First-principles data

PBEsol predicts that Hg<sub>2</sub>Be<sub>2</sub>S<sub>3</sub>Te in Cm has a median energy of optical transitions of 4.594 eV.
PBEsol predicts that Zr<sub>5</sub>Te<sub>4</sub> in I4/m (+1.6% biaxial strain in the (001) plane) has a total energy per atom referenced to zero strain of 4.967 meV atom⁻¹ and a mean in-plane stress (negative in compression) of 1.897 GPa.
BLYP+D3(BJ) gives diindium trioxide (In<sub>2</sub>O<sub>3</sub>) in C2/m (+1.5% biaxial strain in the (001) plane) a calculated lowest direct bandgap of 0.715 eV. Experimentally, In2O3 (Ia-3) has an optical gap of 3.75 eV (direct, undoped).
PBEsol predicts that Cs<sub>2</sub>KHS<sub>2</sub>O<sub>8</sub> in C2/m has a calculated lowest direct bandgap of 5.525 eV.
r2SCAN gives Ir<sub>3</sub>Co in I4/mmm (-1% uniaxial strain along [001]) (remark: doubtful) an orbital contribution to the magnetic moment of the most magnetic element of 0.038 μB, a total energy per atom referenced to zero strain of 1.606 meV atom⁻¹ and a uniaxial stress (tension positive) of -3.834 GPa.
PBEsol+DMFT predicts that Ni<sub>3</sub>Sb<sub>2</sub> in Ibam (-1% biaxial strain in the (001) plane) has a largest paramagnetic-state d-shell local moment at long times of 0.044 μB, a largest instantaneous d-shell moment m<sub>inst</sub> of 0.975 μB and a mass enhancement m*/m of 1.286.
rVV10 gives C<sub>8</sub>H<sub>10</sub> in Pbca (-4.5% biaxial strain in the (100) plane) (remark: doubtful: two programs disagree under rVV10) a V/N of 9 A^3/atom. Experiment gives unstrained C8H10 (Pbca) a volume of 9.77 Å³/atom (150 K, diffraction).
HSE06 predicts that Cd<sub>5</sub>HgS<sub>4</sub>Se<sub>2</sub> in P3m1 has a calculated band gap of 1.3 eV.